{"compound": "tetragonal Cd3As2 (cadmium arsenide)", "space_group": "#142", "method": "BLYP", "formation energy [eV/atom]": -0.14, "lab value": "formation enthalpy -56.01 kJ/mol (emf of a molten-salt cell)"}
{"compound": "K3Cr2P3S12", "space_group": "P21/c", "method": "GGA-PBE", "remark": "it relaxed far from the starting structure; in its own antiferromagnetic order", "net magnetic moment [μB/atom]": 0.00}
{"compound": "matlockite-type bismuth oxyiodide", "method": "GGA-PBEsol", "volume [Å³/atom]": 24.5, "lab value": "volume 24.16 Å³/atom (diffraction)"}
{"compound": "triclinic Cs1 Cu1 S6", "space_group": "#2", "system": "geometry optimized at the r²SCAN+rVV10 level", "method": "HSE06 with spin-orbit coupling", "calculated least direct gap [eV]": 2.03, "lab value": "band gap 2.2 eV"}
{"compound": "perovskite potassium copper fluoride", "space_group": "#140", "method": "revTPSS", "formation energy [eV/atom]": -2.04}
{"compound": "delta-tantalum nitride", "method": "revPBE", "formation energy [eV/atom]": -0.67, "lab value": "TaN (hexagonal): formation enthalpy -251 kJ/mol (298 K)"}
{"compound": "orthorhombic germanium monosulfide", "space_group": "#62", "method": "vdW-DF-cx", "formation energy [eV/atom]": -0.34, "lab value": "formation enthalpy -69 kJ/mol (orthorhombic)"}
{"compound": "AlB2-type yttrium disilicide", "method": "PET-OMat (a learned potential that was trained on PBE), at its own relaxed structure and not DFT's", "formation energy [eV/atom]": -0.54}
{"compound": "monoclinic Ca3WO6 (tricalcium tungstate)", "space_group": "#14", "method": "HSE06 hybrid DFT", "calculated least direct gap [eV]": 4.98}
{"compound": "orthorhombic aluminum tungstate", "method": "MS2", "lattice constant a [Å]": 12.634, "lattice constant b [Å]": 9.074, "lattice constant c [Å]": 9.162}
{"compound": "olivine-type Tm2ZnS4", "method": "rev-vdW-DF2", "lattice constant a [Å]": 13.280, "lattice constant b [Å]": 7.732, "lattice constant c [Å]": 6.262, "lab value": "a = 13.308, b = 7.769, c = 6.285 Å (diffraction, on the paper's own axes)"}
{"compound": "orthorhombic Li2GeO3 (lithium metagermanate)", "space_group": "#36", "method": "revPBE+D3", "remark": "the highest polar mode's", "TO phonon at Γ [cm⁻¹]": 784}
{"compound": "orthorhombic calcium zirconate", "method": "HSE06 hybrid DFT", "lattice constant a [Å]": 5.757, "lattice constant b [Å]": 8.004, "lattice constant c [Å]": 5.576, "lab value": "a = 5.759, b = 8.007, c = 5.583 Å (diffraction, on the paper's own axes)"}
{"compound": "fluorite thorium dioxide", "method": "GGA-PBE", "volume [Å³/atom]": 14.8, "lab value": "volume 14.57 Å³/atom (diffraction)"}
{"compound": "cubic Cs2 F6 K1 Mn1", "space_group": "#225", "method": "vdW-DF3-opt2", "spin moment of Mn [μB]": 3.16}
{"compound": "HoMnO3", "space_group": "P63cm", "method": "LAK", "elastic constant C33 [GPa]": 323, "elastic constant C44 [GPa]": 102, "elastic constant C66 [GPa]": 60.5}
{"compound": "wolframite-type manganese molybdate", "method": "r²SCAN+rVV10", "lattice constant a [Å]": 4.715, "lattice constant b [Å]": 5.691, "lattice constant c [Å]": 4.932, "cell angle β [degrees]": 90.54}
{"compound": "tetragonal ZnSb2O6 (zinc antimonate)", "space_group": "#136", "method": "HSE06+D3", "calculated least direct gap [eV]": 3.07, "lab value": "band gap 3.31 eV (single crystal, 295 K, UV-vis absorption edge)"}
{"compound": "monoclinic LiBO2 (lithium metaborate)", "space_group": "#14", "method": "revPBE+D3", "formation energy [eV/atom]": -2.34, "lab value": "formation enthalpy -246.7 kcal/mol (298 K)"}
{"compound": "Cu2SnS3", "space_group": "Cc", "method": "BEEF-vdW", "volume [Å³/atom]": 21.1, "lab value": "volume 20.11 Å³/atom (diffraction)"}
{"compound": "LiAlSi2O6", "space_group": "C2/c", "method": "MS2", "formation energy [eV/atom]": -2.85, "lab value": "formation enthalpy -3055 kJ/mol, or -3.166 eV/atom (α-spodumene)"}
{"compound": "Nb4AlC3 MAX phase", "method": "MS2", "formation energy [eV/atom]": -0.59}
{"compound": "cubic BAs", "space_group": "F-43m", "method": "r²SCANh", "remark": "without LO-TO splitting", "highest zone-center phonon frequency [cm-1]": 711, "lab value": "highest zone-centre phonon 697.7 cm⁻¹ (zinc blende, single crystal, Raman spectroscopy)"}
{"compound": "orthorhombic Cl1 O3 Pb1 V1", "space_group": "#62", "method": "PBE+U", "lattice constant a [Å]": 10.623, "lattice constant b [Å]": 5.328, "lattice constant c [Å]": 7.403, "lab value": "a = 10.022, b = 5.288, c = 7.171 Å (single crystal, 153 K, single-crystal X-ray diffraction, on the paper's own axes)"}